Co2Ge3Te3 (space group R-3, #148) by r2SCAN+rVV10 => average volume per atom 20.5 Å^3/atom
NbNiTl (space group F-43m, #216) by DFT (r2SCAN) => mass per unit volume 10.93 g cm⁻³, E_compound − E_competing phases 233 meV/atom, cohesive energy 4.30 eV atom⁻¹
SrBi2O4 (space group R-3m, #166) by r2SCAN+rVV10 => lowest Γ-point optical vibrational wavenumber 43 cm-1, highest phonon frequency at Γ with the non-analytical term correction 696 cm-1, average frequency of the IR-active modes 221 cm-1
Li2MgIn2 (space group P4/mbm, #127) by DFT (r2SCAN) => average volume per atom 20.9 Å^3/atom
RbNaSiO3 (space group P21, #4) by DFT (r2SCAN) => high-frequency dielectric constant 2.48, lowest Γ-point optical vibrational wavenumber 40 cm-1, highest phonon frequency at Γ with the non-analytical term correction 1097 cm-1, average frequency of the IR-active modes 118 cm-1
UCo (space group I213, #199) by DFT (r2SCAN) => E_form -0.13 eV atom⁻¹
Li2Se2O5 (space group C2, #5) by DFT (r2SCAN) => calculated E_g 4.31 eV
K3Cu3P2 (space group Cmcm, #63) by r2SCAN+rVV10 => magnetic moment per atom 0.00 Bohr magnetons per atom
PdSiSe (space group P213, #198) by r2SCAN+rVV10 => magnetic moment per atom 0.00 Bohr magnetons per atom
NaAuAs2I8 (space group C2, #5) by DFT (r2SCAN) => magnetic moment per atom 0.00 Bohr magnetons per atom
Na5LaW4O16 (space group I41/a, #88), no spin by DFT (r2SCAN) => average volume per atom 14.9 Å^3/atom; vs measured: Na5LaW4O16 (I41/a): volume 15.02 Å³/atom (300 K, diffraction)
MgPdAl (space group Pnma, #62) by DFT-PBE => mass per unit volume 5.11 g cm⁻³, E_compound − E_competing phases 3 meV/atom, cohesive energy 3.52 eV atom⁻¹, N(E_F) 0.38 per eV per atom
LiUSiO5 (space group Pnma) by DFT (r2SCAN) => E_form -3.13 eV atom⁻¹
Cd2P2Se6 (space group R-3, #148) by r2SCAN+rVV10 => calculated Kane energy at the minimum direct band gap 0.00 eV
LaY2Ni2 (space group Cmmm) by DFT (r2SCAN) => magnetic moment per atom 0.00 Bohr magnetons per atom
Ca2SnI6 (space group R-3, #148) by the Bethe-Salpeter equation (on r2SCAN's bands) => BSE binding energy of the lowest singlet exciton 0.681 eV, splitting between the lowest singlet and the lowest bright exciton 0.000 meV, total oscillator strength f_tot of the first bright exciton 0.58 per nm³, singlet–triplet exchange splitting of the lowest exciton 712.4 meV